Computed values

At the DFT-PBEsol level, rhombohedral GeSi2N4 (R3m, rhombohedral) shows a calculated band gap of 2.53 eV. At the DFT (LDA) level, r-boron nitride shows a calculated band gap of 3.91 eV. Measurements on it find an optical gap of 5.95 eV (3-layer polytype, 8 K, micro-photoluminescence).